DFT (r2SCAN) run on HfPd5Cu2 (space group C2/m) finished: unit cell dimension a = 5.723 angstrom, b = 5.723 angstrom, lattice parameter c = 7.650 angstrom
DFT (r2SCAN) run on Pd6S (space group P-31c, No. 163) finished: unit cell dimension a = 5.085 angstrom, lattice parameter c = 9.578 angstrom
hybrid DFT (HSE06) run on CaYNi2As2 (space group P-3m1, No. 164), Zr at the Ca position, 1 in 4 finished: density of states within about 0.4 eV of the Fermi energy = 0.233 states/eV per atom
hybrid DFT (HSE06) run on Hf7TaC6N2 (space group Cm, No. 8), neutral Hf-site vacancy (site 6 of 7), 48-atom cell, from the pure elements (remark: doubtful: it includes the strain energy of another functional's geometry) finished: energy of formation = 8.39 eV
hybrid DFT (HSE06) run on Ge7SiC4 (space group P3m1), neutral Ge-on-C antisite (site 1 of 4), 36-atom cell, from the pure elements (remark: doubtful: it includes the strain energy of another functional's geometry) finished: energy of formation = -0.78 eV
DFT (r2SCAN) run on rock-salt BaO (space group Fm-3m) finished: isotropic shear modulus μ (Hill approximation) = 37.27 GPa, VRH-averaged elastic modulus E = 96.07 GPa, C11 = 131.6 GPa, C12 = 48.03 GPa, C44 = 34.53 GPa, Poisson's ratio (Hill) = 0.289 [measured: shear modulus 36.7 GPa (rock salt, 280 K, adiabatic, Hill average of single-crystal constants, ultrasonic pulse), C11 125.7 GPa (single crystal, 293 K, ultrasonic), C12 50 GPa (experimental value quoted from Madelung's handbook), C44 35.5 GPa (single crystal, 293 K, ultrasonic), Poisson's ratio 0.297 (isotropic average of measured elastic constants)]
DFT-PBEsol run on In2Ga3Al3N8 (space group R3m, No. 160) finished: C13 = 88.71 GPa, C33 = 511.4 GPa, C44 = 129.8 GPa, Poisson's ratio (Hill) = 0.236
DFT-PBEsol run on H2MnOCl2 (space group Pnma, No. 62), (1 0 0) facet, 13.3 Å film finished: ionization potential (IP) = 5.26 eV
hybrid DFT (HSE06) run on RbAg3Se2 (space group C2/m, No. 12), (1 1 0) facet, 8.3 Å film finished: calculated minimum vertical band gap = 2.198 eV
DFT (r2SCAN) run on LiNbO3-type ZnSnO3, Ge at the Sn position, 1 in 8 finished: unit cell dimension a = 5.249 angstrom, lattice parameter c = 13.94 angstrom, average distance from the impurity site to the 6 nearest atoms = 1.944 angstrom, ΔV/V (per-atom volumes) = -1.887 %
TASK run on rhombohedral NdAl3B4O12, neutral B-site vacancy (site 1 of 2), 40-atom cell (remark: doubtful) finished: net spin magnetisation per cell = 8.344 μB, maximum site-projected spin moment = 2.770 μB
PBEsol+D3 run on Cs2GeBr6 (space group Fm-3m) (remark: doubtful: it includes the strain energy of another functional's geometry) finished: formation energy from the elements = -1.57 eV/atom